Calculated properties

Q: What does r²SCAN give for Sr3O(O2)2 (Immm)?
A: The theoretical Eg^dir is 4.10 eV.

Task: estimate the r²SCAN result for KNaSO4 (P3m1).
Answer: volume per atom 13.8 Å3/atom
Experimentally, it has a volume of 13.96 Å³/atom (diffraction).

Q: What does r²SCAN give for rhombohedral Cs2Pt3Pb2 (R-3m, no. 166)?
A: The net spin moment is 0.00 μ_B/atom.

Q: What does optB86b-vdW give for TaMo2SbS6 (C2/m)?
A: The formation energy is -0.91 eV atom⁻¹.

Task: estimate the PBE, of the electrons alone result for orthorhombic BeV2O6 (C222, no. 21).
Answer: RI 2.137 and Δn 0.304

Task: estimate the r²SCAN result for rhombohedral sodium bismuth sulfide (R-3m, no. 166).
Answer: electronic dielectric constant 7.62, lowest Γ-point optical vibrational wavenumber 78 cm-1, highest Γ-point phonon frequency including LO–TO splitting 276 cm-1 and average frequency ω_avg of the polar lattice vibrations 86 cm-1

Task: estimate the DD-r²SCANH result for VO2F (Cc).
Answer: DD-r2SCANH minimum direct gap minus fundamental gap 0.00 eV

Q: What does r²SCAN give for tetragonal NaInSe2 (I-42d, no. 122)?
A: The net spin moment is 0.00 μ_B/atom.